Computed values

| Formula | Symmetry | System | Method | Remark | Result | lab value |
|---|---|---|---|---|---|---|
| Ti4PN2S | P-6m2 | - | MACE-MPA-0 (machine-learned potential) | without LO-TO splitting | maximum zone-center phonon frequency (no LO-TO splitting) 431 cm-1 | - |
| Cs2TiBr4Cl2 | I4/mmm | - | PET-OMat-S (machine-learned potential) | - | bulk modulus K 8 GPa | - |
| Nb3WO8 | Pm-3m | +0.8% uniaxial strain along [111] | HSE06 hybrid DFT | - | calculated electronic band gap 0.0 eV | - |
| KScO2 | P4/nmm | - | r2SCAN meta-GGA | - | softest optical mode frequency at q = 0 (negative if unstable) 104.6 cm-1; average lattice thermal conductivity at 300 K 5.972 W/m·K; κ_lat ⊥ c at 300 K 6.966 W/m·K; κ_ph ∥ c at 300 K 3.983 W/m·K; mean phonon thermal conductivity κ_ph at 300 K, excluding phonon-isotope scattering 5.996 W/m·K | - |
| marcasite iron(II) disulfide | Pnnm | biaxial ε_∥ = +1.5%, (001) plane | DFT (PBEsol) | without LO-TO splitting | maximum zone-center phonon frequency (no LO-TO splitting) 462 cm-1 | unstrained FeS2 (Pnnm): highest zone-centre phonon 455 cm⁻¹ (Raman scattering) |
| ZrRh2Au | P4/mmm | lattice parameters set to ZrRh2Cu values | r2SCAN meta-GGA | without LO-TO splitting | maximum zone-center phonon frequency (no LO-TO splitting) 241 cm-1 | - |
| MnCoPtNi | P-1 | - | HSE06 hybrid DFT | - | net magnetization 1.9 μB per atom | - |
| ZnAl2Te4 | I-4 | - | N12 | - | ΔH_f -0.4 eV/atom | - |
| NaScRuH6 | F-43m | - | r2SCAN meta-GGA | - | calculated direct gap E_g,dir 2.920 eV | - |
| Mo3Al5 | Fmm2 | - | r2SCAN meta-GGA | - | theoretical density 5.720 g cm⁻³; average nearest-neighbor distance 2.695 angstrom; a-axis lattice constant 6.531 angstrom; b lattice parameter 6.532 angstrom; unit-cell edge length c 11.51 angstrom; average distance from the Mo site to its 12 nearest neighbors 2.826 angstrom | - |
| Sc3RhIn3Si2 | P-62m | - | PET-OMAD-S (machine-learned potential) | - | second-order elastic constant C44 64.27 GPa; Hill-averaged Poisson ratio 0.285; polycrystalline longitudinal sound velocity 5.156 km/s; speed of sound (shear waves, polycrystal) 2.828 km/s; Debye characteristic temperature from elastic data 352.1 K | - |
| Ga3AlSbAs3 | Pmm2 | - | DFT (PBEsol) | - | V/N 24 Å^3/atom | - |